Simulation summary

Calculations on In3GaSe3S (P3m1, trigonal) (+2.4% uniaxial deformation along [11-20]) with PBE+D3(BJ) (remark: doubtful: the gap is so narrow that the bands may be inverted) yield a hole mass (harmonic mean over directions) of 0.102 m_e.
Calculations on Ba2SnO4 (I4/mmm) with PBE yield a volume of 17.1 Å³ per atom. In the lab, Ba2SnO4 (I4/mmm) shows a volume of 16.17 Å³/atom (diffraction).
With rev-vdW-DF2, we obtain for CdBrI (P3m1, trigonal) a volume of 32.6 Å³ per atom.
Calculations on TiNiCu (I4mm, tetragonal) (+2% uniaxial deformation along [110]) with LDA yield a volume of 12.2 Å³ per atom.
Calculations on CoNi2 (Fm-3m) with PBEsol yield a formation energy of 0.56 eV per atom.
With PBE, we obtain for IrCoNiAl3 (P3m1, trigonal) a density of states within about 0.2 eV of the Fermi level of 0.551 states/eV per atom, a spin polarisation near the Fermi level of -3.50 % and a largest spin moment on one atom of 0.592 μB.
With PBE, we obtain for a two-dimensional (2D) nanosheet of InOCl (in-plane εxx = εyy = -1.2%) an electron affinity of 5.05 eV.
Calculations on HfPd5 (F-43m, cubic) (at 2.5 gigapascals) with PET-OMat-S (machine-learned potential) yield a volume of 16.2 Å³ per atom.
With r²SCAN, we obtain for CuAu-type In0.5Ga0.5As (remark: without LO-TO splitting) a highest zone-center phonon of 248 cm⁻¹.
Calculations on NiPtAg6Cu8 (Pm) (-1.2% biaxial strain in the (010) plane) with PBEsol yield a lattice constant a of 4.610 Å, a lattice constant b of 2.743 Å, a lattice constant c of 17.13 Å, a density of 10.84 g/cm³, a mean distance to the nearest neighbour of 2.552 Å and a shortest distance from Pt to its first shell of neighbours of 2.538 Å.
With HSE06@PBE, we obtain for a two-dimensional (2D) nanosheet of SnZrF6 a calculated smallest direct gap of 6.520 eV.
With PBEsol, we obtain for PbAl2S4 (Cccm) (+2% biaxial strain in the (001) plane) a hole mass (harmonic mean over directions) of 0.817 m_e, an energy relative to the unstrained cell of 5.007 meV/atom and a mean in-plane stress, positive in tension of 1.812 GPa.